DFT results

When triclinic AlPS2TeSe in No. 1 (2:2 superlattice) is calculated with PBEsol (remark: doubtful), the average high-frequency dielectric constant is 7.560 and the polarization-averaged long-wavelength refractive index is 2.750.
We ran r2SCAN on orthorhombic titanium dioxide in No. 72 and found that its average high-frequency dielectric constant is 3.524 and its polarization-averaged long-wavelength refractive index is 1.877. Measurements on TiO2 (P42/mnm) find an electronic permittivity of 6.34 (average over crystal directions). Measurements on TiO2 (phase not stated) find a refractive index of 2.7 (at 632 nm, 298 K).
We ran PBEsol on Al2SSe2 in Cm (remark: doubtful) and found that its average high-frequency dielectric constant is 5.891, its κl,avg (300 K) is 8.514 W m⁻¹ K⁻¹, its isotopically pure lattice thermal conductivity κ_pure at 300 K, averaged over x, y and z is 8.879 W m⁻¹ K⁻¹ and its polarization-averaged long-wavelength refractive index is 2.427.
When trigonal HfZr2SiC4 in No. 156 is calculated with r2SCAN (remark: doubtful), the average high-frequency dielectric constant is 12.45 and the polarization-averaged long-wavelength refractive index is 3.529.
When Na2YAgBr6 in R3 is calculated with PBEsol, the average high-frequency dielectric constant is 3.327, the polarization-averaged long-wavelength refractive index is 1.824 and the birefringence (ne − no) is -0.140.
We ran r2SCAN on cubic calcium hexafluorotitanate in No. 225 (uniaxial strain ∥ [110]: +2%) and found that its average high-frequency dielectric constant is 2.048 and its polarization-averaged long-wavelength refractive index is 1.431.
When orthorhombic Ba5SrZrO8 in No. 71 is calculated with PBEsol, the average high-frequency dielectric constant is 3.965 and the polarization-averaged long-wavelength refractive index is 1.991.
When CsAuCdSe2 in Cmme is calculated with r2SCAN+D3(BJ)-ATM, the average high-frequency dielectric constant is 5.116 and the polarization-averaged long-wavelength refractive index is 2.262.
We ran r2SCAN on Ca3SbCl3 in Pm-3m and found that its average high-frequency dielectric constant is 4.119, its polarization-averaged long-wavelength refractive index is 2.030 and its birefringence (ne − no) is 0.000.
When monoclinic ordered Mg0.5Cd0.25Zn0.25Se0.5S0.5 in No. 5 is calculated with r2SCAN, the average high-frequency dielectric constant is 4.891 and the polarization-averaged long-wavelength refractive index is 2.211.
When ZnCdSn2O6 in R3 is calculated with PBEsol (remark: doubtful), the average high-frequency dielectric constant is 5.154 and the polarization-averaged long-wavelength refractive index is 2.270.
We ran PBEsol on YScV2O8 in I-4m2 and found that its average high-frequency dielectric constant is 4.714, its κl,avg (300 K) is 2.951 W m⁻¹ K⁻¹, its 300 K lattice thermal conductivity (LTC) transverse to the c axis is 2.759 W m⁻¹ K⁻¹, its lattice contribution to the c-axis thermal conductivity at 300 K is 3.337 W m⁻¹ K⁻¹, its isotopically pure lattice thermal conductivity κ_pure at 300 K, averaged over x, y and z is 2.953 W m⁻¹ K⁻¹ and its polarization-averaged long-wavelength refractive index is 2.171.
When Be2SeTe in P-4m2 is calculated with r2SCAN, the average high-frequency dielectric constant is 6.285, the polarization-averaged long-wavelength refractive index is 2.507 and the birefringence (ne − no) is -0.002.
We ran PBEsol on Li2Pb2Se3 in C2/m (remark: doubtful) and found that its average high-frequency dielectric constant is 10.52 and its polarization-averaged long-wavelength refractive index is 3.244.
When monoclinic Na2CdSSe in No. 8 is calculated with PBEsol (remark: doubtful), the average high-frequency dielectric constant is 5.806 and the polarization-averaged long-wavelength refractive index is 2.410.
When tetragonal Li2AlBSe4 in No. 82 is calculated with AK13, the average high-frequency dielectric constant is 4.568, the polarization-averaged long-wavelength refractive index is 2.137 and the birefringence (ne − no) is 0.049.
When monoclinic K2CdPbO4 in No. 10 is calculated with EV93, the average high-frequency dielectric constant is 4.049 and the polarization-averaged long-wavelength refractive index is 2.012.
We ran r2SCAN on monoclinic Li2ZnSnSe2Te2 in No. 5 (remark: doubtful) and found that its average high-frequency dielectric constant is 6.505 and its polarization-averaged long-wavelength refractive index is 2.551.
When PdTeO3 in P21/m is calculated with LDA (remark: doubtful), the average high-frequency dielectric constant is 6.966 and the polarization-averaged long-wavelength refractive index is 2.639.
We ran GAM on Na2Li3InO4 in C2 and found that its average high-frequency dielectric constant is 3.461 and its polarization-averaged long-wavelength refractive index is 1.860.
We ran LDA on cubic CaSnF6 in No. 225 (under an applied pressure of 4 GPa) and found that its average high-frequency dielectric constant is 1.947, its polarization-averaged long-wavelength refractive index is 1.395 and its birefringence (ne − no) is 0.000.
When Cd2Zn4Se4STe in P1 (on the lattice of Mg2Zn4Se4STe) is calculated with PBEsol (remark: doubtful), the average high-frequency dielectric constant is 7.409 and the polarization-averaged long-wavelength refractive index is 2.722.
We ran r2SCAN on monoclinic Cd2MgHg2ZnS6 in No. 8 (-1% (001) biaxial strain) (remark: doubtful) and found that its average high-frequency dielectric constant is 5.922 and its polarization-averaged long-wavelength refractive index is 2.433.
When cubic BaCaScNbO6 in No. 216 is calculated with LDA, the average high-frequency dielectric constant is 5.226, the polarization-averaged long-wavelength refractive index is 2.286 and the birefringence (ne − no) is 0.000.
When Sr2Lu2AgAuS6 in Amm2 is calculated with r2SCAN+D4, the average high-frequency dielectric constant is 6.138 and the polarization-averaged long-wavelength refractive index is 2.477.
We ran PBEsol on trigonal NaZr2N3 in No. 164 and found that its average high-frequency dielectric constant is 8.231, its polarization-averaged long-wavelength refractive index is 2.869 and its birefringence (ne − no) is -0.875.
When rhombohedral CaBi2TiO6 in No. 146 is calculated with r2SCAN+D3(BJ)-ATM, the average high-frequency dielectric constant is 5.667, the polarization-averaged long-wavelength refractive index is 2.381 and the birefringence (ne − no) is -0.133.
When trigonal LaPtSbO6 in No. 149 (+0.8% (0001) biaxial strain) is calculated with r2SCAN+D3(BJ)-ATM, the average high-frequency dielectric constant is 4.564, the polarization-averaged long-wavelength refractive index is 2.136 and the birefringence (ne − no) is -0.233.
We ran r2SCAN on Rb2LiIrI2Br4 in C2/m and found that its average high-frequency dielectric constant is 3.457 and its polarization-averaged long-wavelength refractive index is 1.859.
We ran PBEsol on Ca2CdZn3Te6 in P3m1 (remark: doubtful) and found that its average high-frequency dielectric constant is 7.321 and its polarization-averaged long-wavelength refractive index is 2.706.
When tetragonal Rb2CaCdAs2 in No. 115 is calculated with PBEsol (remark: doubtful), the average high-frequency dielectric constant is 8.248, the κl,avg (300 K) is 1.449 W m⁻¹ K⁻¹, the 300 K lattice thermal conductivity (LTC) transverse to the c axis is 1.749 W m⁻¹ K⁻¹, the lattice contribution to the c-axis thermal conductivity at 300 K is 0.851 W m⁻¹ K⁻¹, the isotopically pure lattice thermal conductivity κ_pure at 300 K, averaged over x, y and z is 1.457 W m⁻¹ K⁻¹ and the polarization-averaged long-wavelength refractive index is 2.872.
When orthorhombic ordered KTa0.5Nb0.5O3 in No. 44 (-2% (010) biaxial strain) is calculated with PBEsol (remark: doubtful: the cell's symmetry or starting geometry may have kept it from a lower structure), the average high-frequency dielectric constant is 5.856.